DFT results

crystal & space group & system & theory & remark & result & measured \\
\hline
molybdenum diphosphide (MoP2) & Cmc21 & (010) surface, thickness t = 11.1 Å & PET-OMAD-S (machine-learned potential) & - & E_surf 1.45 J/m2 & - \\
2H-tantalum diselenide & P63/mmc & neutral point defect V(Ta), 24-atom cell, Ta-rich growth conditions & r2SCAN+D3(BJ) & - & defect formation energy 4.27 eV & - \\
YMnAs2 & P4/nmm & (100) surface, 7.7 Å film & DFT (r2SCAN) & doubtful: it includes the strain energy of another functional's geometry & E_surf 1.25 J/m2 & - \\
LiSbSe2(010) slab & P21/m & thickness t = 17.2 Å & DFT (PBE) & doubtful & E_surf 0.04 J/m2 & - \\
Hf2CSi(100) slab & Imm2 & thickness t = 9.3 Å & DFT (PBEsol) & - & E_surf 1.99 J/m2 & - \\
GaAlP2(11-20) slab & P3m1 & thickness t = 5.8 Å & DFT (r2SCAN) & - & electron affinity (EA) 4.54 eV & - \\
ScIn2GaO6 & P-6m2 & - & SevenNet-l3i5 (machine-learned potential) & - & min. optical phonon freq. at Γ (imag. as negative) 74.43 cm-1 & - \\
Y3Sc2InN6 & P2/m & neutral point defect V(Sc), 24-atom supercell, elemental reference states & DFT (PBEsol) & - & defect formation energy 9.23 eV & - \\
Pt2LiAg3H4 & C2 & - & DFT (PBEsol) & - & enthalpy of formation -0.06 eV per atom & - \\
CaB2C2 & I4/mcm & - & SevenNet-0 (machine-learned potential) & - & volume 10.7 Å^3/atom & - \\
Zr2Fe(101) slab & I4/mcm & thickness t = 4.2 Å & WC & - & theoretical band-gap energy 0.00 eV & bulk Zr2Fe (I4/mcm): band gap = 0 eV (a metal, no gap) \\
B2 ruthenium aluminide & - & point defect Ge(Al), 1 of 16 replaced & revTPSS & doubtful: it includes the strain energy of another functional's geometry & substitutional energy 0.06 eV & - \\
Zn3CdO4 & P-43m & - & DFT (PBE) & - & volume 13.4 Å^3/atom & - \\
high-temperature clinoenstatite (MgSiO3) & C2/c & (001) surface, 7.4 Å film & HSE06@PBE & - & electron affinity (EA) 2.30 eV & - \\
B2 ScAg & Pm-3m & (110) surface, 7.2 Å film & DFT (PBE) & - & theoretical band-gap energy 0.00 eV & - \\
L10 NiZn & P4/mmm & - & DFT (PBE) & - & N(E) within ~0.2 eV of EF 0.310 states/eV per atom; average band velocity magnitude at EF 7.283 10⁵ m/s & - \\
ScIn2Al3S3Te6 & - & isolated sheet & DFT (PBE) & doubtful & work function Φ 5.42 eV & - \\
germanium phosphide (GeP) & C2/m & isolated sheet, 1 monolayer & PBE+D3(BJ) & doubtful: the k-mesh, or the interpolation on it, may be too coarse & cleavage energy Ecl 0.74 J/m2 & - \\
CdMnS2 & Pmn21 & - & DFT (PBE) & - & enthalpy of formation -0.60 eV per atom & - \\
romarchite (tin monoxide) & - & isolated sheet, 5-layer stack & PBE+D3(BJ) & - & electron affinity (EA) 4.00 eV & SnO (P4/nmm): electron affinity = 3.8 eV (printed film about 4 nm thick, UPS) \\
Mo6CoNiB6 & C2/m & - & MACE-MPA-0 (machine-learned potential) & - & enthalpy of formation -0.51 eV per atom & - \\
Ta5NbN6 & Pmm2 & neutral Nb-on-Ta antisite (site 1 of 3), 24-atom cell & DFT (PBEsol) & - & N(E) within ~0.4 eV of EF 0.098 states/eV per atom & - \\
CSi7 & Amm2 & neutral Si-on-C antisite, 32-atom cell, Si-rich & PET-OMat-S (machine-learned potential) & - & defect formation energy -0.02 eV & - \\
MnNi4 & I4/mmm & - & DFT (PBEsol) & doubtful & lattice parameter along the a axis 2.421 Å; c-axis lattice parameter 17.54 Å; ρ_calc 9.360 g/cc; average nearest-neighbor distance 2.421 Å; smallest interatomic separation 2.421 Å & - \\